Simulation summary

| Crystal | Space group | Theory | Volume [Å³/atom] | experiment |
|---|---|---|---|---|
| NaCuAl2Se4 | I-42m | r2SCAN meta-GGA | 23.8 | - |
| Rb₂MnBrCl₅ | I4mm | r2SCAN+U+rVV10 | 26.6 | - |
| CaFeAl₃ | Pm3̄m | r2SCAN meta-GGA | 18.8 | - |
| InTe₃ | Cmcm | r2SCAN+rVV10 | 30.7 | - |
| FeNi₃Pt₁₂ | P4/mmm | r2SCAN meta-GGA | 14.4 | - |
| Pd₈AgZn₂ | C2/m | r2SCAN meta-GGA | 14.8 | - |
| LaY₂Ag₃ | P4/mmm | r2SCAN meta-GGA | 25.1 | - |
| CsMgInAs₂ | C2/m | r2SCAN+rVV10 | 31.9 | - |
| LaCrO₄Br | C2/m | r2SCAN meta-GGA | 18.6 | - |
| Na₂AcOsO₆ | P2₁/c | r2SCAN meta-GGA | 13.9 | - |
| LaPd2Si | Pnma | r2SCAN meta-GGA | 19.2 | - |
| Sr₂Ag₃AuGa₄ | P4̄m2 | r2SCAN meta-GGA | 21.7 | - |
| KRuP | P4/nmm | r2SCAN+rVV10 | 27.1 | - |
| BaCuGe₃ | I4mm | r2SCAN meta-GGA | 21.2 | - |
| HgMnS₂ | R3̄m | r2SCAN meta-GGA | 22.1 | - |
| K₂MgV₃F₁₂ | C2/m | r2SCAN+U | 15.6 | - |
| V₃Ga₄ | P4/nmm | r2SCAN meta-GGA | 14.9 | - |
| KCoO₂ | I4̄2d | r2SCAN+U | 14.8 | KCoO2 (P4/nmm): volume = 14.36 Å³/atom (diffraction) |
| CaYPd₂Si₄ | Amm2 | r2SCAN meta-GGA | 18.2 | - |
| C12H16O2 | P-1 | r2SCAN+rVV10 | 7.9 | - |
| Co₄ZnGa₃ | R3̄m | r2SCAN meta-GGA | 11.6 | - |
| Zr3Cu4Al2 | C2/m | r2SCAN meta-GGA | 16.4 | - |
| SrZrN₂ | I4̄2d | r2SCAN meta-GGA | 17.8 | - |
| Li3PaO4 | I4/mmm | r2SCAN meta-GGA | 10.7 | - |
| SrScZn2Ga2 | P-3m1 | r2SCAN meta-GGA | 20.9 | - |
| Ca₃Ru₂Ge₇ | Cmmm | r2SCAN meta-GGA | 20.0 | - |
| Sn₃TeSe₈ | R3̄m | r2SCAN+rVV10 | 27.0 | - |
| La₃Pd₂Ag₃ | Cmcm | r2SCAN meta-GGA | 24.4 | - |
| MnGe | P63/mmc | r2SCAN meta-GGA | 16.3 | - |
| RaCuFeF7 | C2 | r2SCAN+U | 13.7 | - |
| Cr₃Ga | Pm3̄n | r2SCAN meta-GGA | 14.3 | volume = 12.58 Å³/atom (diffraction) |
| Li₅SbS | P4/mmm | r2SCAN meta-GGA | 16.8 | - |